With r2SCAN+rVV10, we obtain for PtNi3Cu2 (P-3m1) an electronic DOS in a window of about ±0.4 eV centered on the Fermi energy of 0.918 states/eV per atom, a DOS spin polarization near EF of -60.50 % and a largest local magnetic moment (spin contribution) of 0.730 μB. With r²SCAN, we obtain for cubic TiMnCo4 (F-43m) (remark: doubtful) a net magnetic moment μ of 1.5 μB/atom. With mBJ, we obtain for tetragonal Rb2SnH5F (I4mm) (+2.25% uniaxial strain parallel to [100]) a median energy of optical excitations of 10.50 eV. Calculations on Mg6RhPt5 (Cmmm) (-1.5% uniaxial strain along [010]) with BEEF-vdW yield an electronic DOS in a window of about ±0.4 eV centered on the Fermi energy of 0.276 states/eV per atom, an E(ε) − E(0) of 0.743 meV atom⁻¹ and a uniaxial stress (tension positive) of -0.993 GPa. Calculations on triclinic C14H4S12 (P-1) with rVV10 (remark: without LO-TO splitting) yield a highest optical phonon frequency at Γ of 3090 cm-1. Calculations on orthorhombic chromium disilicide (Fddd) with LDA yield a Voigt–Reuss–Hill shear modulus of 149.6 GPa, an E_Hill of 365.5 GPa, a Poisson's ratio (Hill) of 0.222, a longitudinal sound speed in the polycrystalline material of 8.920 km/s, a vt (polycrystal) of 5.334 km/s and a Debye temperature derived from elastic moduli of 781.1 K. In the lab, CrSi2 (P6222) shows a shear modulus of 147 GPa, a Young's modulus of 347 GPa, a Poisson's ratio of 0.18 and a Debye temperature of 793 K (single crystal, from elastic constants, from the single-crystal elastic constants of Nakamura). With GGA-PBEsol, we obtain for In5GaSb6 (C222) (+3% biaxial strain in the (010) plane, other dimensions held) an E(ε) − E(0) of 16.73 meV atom⁻¹ and a ⟨σ∥⟩ (tension positive) of 2.523 GPa. Calculations on rhombohedral CrWN2 (R3m) (↑↑↓) with r²SCAN (remark: doubtful: it includes the strain energy of another functional's geometry) yield an energy relative to the ferromagnetically initialized state of -215.5 meV per Cr atom. Calculations on YbPo (Fm-3m) with GGA-PBEsol yield a formation energy of -1.2 eV atom⁻¹. With rev-vdW-DF2, we obtain for monoclinic Sc2Sb2Se3Te3 (Pm) (P = 4 GPa) a theoretical VBM–CBM gap of 0.2 eV. Calculations on monoclinic ZnNbVO6 (Cm) (+1% uniaxial strain parallel to [100]) with M08-HX yield a theoretical VBM–CBM gap of 7.4 eV. Calculations on trigonal TiMoReS6 (P3m1) (same cell size and shape as TiMoReSe6) with HSE (remark: doubtful) yield an electronic DOS in a window of about ±0.2 eV centered on the Fermi energy of 0.271 states/eV per atom, a DOS spin polarization near EF of 35.58 % and a largest local magnetic moment (spin contribution) of 0.185 μB.